DFT results

| Formula | Symmetry | Case | Method | Remark | Result | expt. |
|---|---|---|---|---|---|---|
| Al6Fe5VLu | Imm2, orthorhombic | - | PBE | - | volume 14.1 Å³ per atom | - |
| Rb2Co4Zn2O7 | P42/mnm | - | PBE+U | - | volume 13.9 Å³ per atom | - |
| GaInCdTe4 | P222, orthorhombic | - | r2SCAN+rVV10 | - | mean electron mass 0.14 electron masses | - |
| ordered Ge0.25Si0.75 | P3m1, trigonal | - | PBEsol | - | bulk modulus 88 GPa | - |
| CaSe2 | I4/mmm, tetragonal | - | r2SCAN+D3(BJ) | - | calculated band gap 0.43 eV | - |
| SnCuLu | P63mc, hexagonal | -1.6% biaxial strain in the (10-10) plane | SCAN | - | density of states within about 0.2 eV of the Fermi level 0.140 states/eV per atom | - |
| GaBP2 | P-4m2 | on the lattice of InBP2 | PBE | - | bulk modulus 59 GPa | - |
| R8 silicon | - | - | PW91 | - | energy relative to the lonsdaleite structure 155.4 meV/atom | - |
| tantalum disulfide | - | ultrathin sheet | PBEsol | without LO-TO splitting | top optical phonon 375 cm⁻¹ | - |
| brownmillerite-type In2Sr2O5 | - | - | PBEsol | - | volume 15.4 Å³ per atom | volume 15.46 Å³/atom (diffraction) |
| Pb2RuNbO6 | P4/mcc | - | r2SCAN | - | largest spin moment on one atom 0.798 μB | - |
| CoLi2Cl4 | Cmmm, orthorhombic | +1.5% uniaxial strain along [010] | PBEsol | - | lattice constant a 7.179 Å; lattice constant b 10.20 Å; lattice constant c 3.449 Å; density 2.823 g/cm³; mean distance to the nearest neighbour 2.430 Å; shortest distance from Co to its first shell of neighbours 2.393 Å | CoLi2Cl4 (low temperature orthorhombic, Cmmm): a = 7.139, b = 10.19, c = 3.594 Å (3.5 K, neutron powder diffraction, on the paper's own axes) |
| ruthenium dioxide | I41/amd, tetragonal | - | GFN1-xTB (tight binding) | - | volume 12.2 Å³ per atom | RuO2 (P42/mnm): volume 10.46 Å³/atom (diffraction) |
| WMoO5 | Amm2 | +2.4% biaxial strain in the (001) plane | SevenNet-0 (machine-learned potential) | - | energy relative to the unstrained cell 17.91 meV/atom; mean in-plane stress, positive in tension 8.141 GPa | - |
| AgW3 | P2/m, monoclinic | - | EAM (force field) | without LO-TO splitting | top optical phonon 220 cm⁻¹ | - |
| WGeO4 | P4/mmm, tetragonal | - | r2SCAN | - | density of states within about 0.2 eV of the Fermi level 0.550 states/eV per atom | - |
| ordered In0.4Ga0.6Sb | I-4m2, tetragonal | +0.8% biaxial strain in the (001) plane | PBEsol | - | strain normal to the (001) plane -0.789 % | - |
| SnPbSc2O6 | R-3, rhombohedral | - | PBE | doubtful | hole mass (harmonic mean over directions) 6.364 m_e | - |
| Mo3ZrCr4N8 | Cm, monoclinic | - | PET-OMat-S (machine-learned potential) | - | bulk modulus 274 GPa | - |
| VCoSi | Amm2 | +1.5% biaxial strain in the (001) plane | PET-MAD-S 1.6 (machine-learned potential) | - | energy relative to the unstrained cell 6.926 meV/atom; mean in-plane stress, positive in tension 6.229 GPa | - |
| body-centered cubic platinum | - | - | GFN1-xTB (tight binding) | - | volume 17.2 Å³ per atom | Pt (Fm-3m): volume 15.09 Å³/atom (diffraction) |
| SnCuAg2 | P21/m, monoclinic | - | PBEsol | - | shortest distance from Cu to its first shell of neighbours 2.699 Å; longest distance from Cu to its first shell of neighbours 3.025 Å | - |
| Sn2Pb3Si3 | P3m1 | - | r2SCAN | - | density 6.806 g/cm³; mean distance to the nearest neighbour 2.746 Å; lattice constant a 3.766 Å; lattice constant c 18.74 Å; mean distance from the Pb site to its 4 nearest neighbours 3.332 Å | - |
| ordered Ga0.25Al0.75P0.5As0.5 | P3m1, trigonal | - | PBEsol | - | hole mass (harmonic mean over directions) 0.241 m_e | - |
| TaSi2C3 | P3m1, trigonal | - | rVV10 | - | volume 11.3 Å³ per atom | - |
| Ag2V3Sr2O10 | Fmm2, orthorhombic | - | r2SCAN | - | net moment 0.06 μB per atom | - |
| Ni3Pt3Fe2 | P4mm, tetragonal | +1.5% biaxial strain in the (001) plane | PBEsol | - | strain normal to the (001) plane -1.931 % | - |
| geikielite (magnesium titanate) | - | at 2.5 GPa | r2SCAN | doubtful | mean electron mass 3.76 electron masses | - |
| ordered Sn0.75Ge0.25O2 | Immm, orthorhombic | -0.75% uniaxial strain along [010] | PBE | - | energy relative to the unstrained cell 0.726 meV/atom; uniaxial stress, positive in tension -2.345 GPa | - |
| potassium hexabromoselenate | Fm-3m, cubic | +1% uniaxial strain along [111] | r2SCAN | - | calculated band gap 1.88 eV | - |
| ordered SnS0.5Se1.5 | C2, monoclinic | - | LAK | - | calculated smallest direct gap 1.946 eV | - |
| MnFePtNi | P4mm | +3% biaxial strain in the (100) plane | LDA | - | net moment 0.00 μB per atom | - |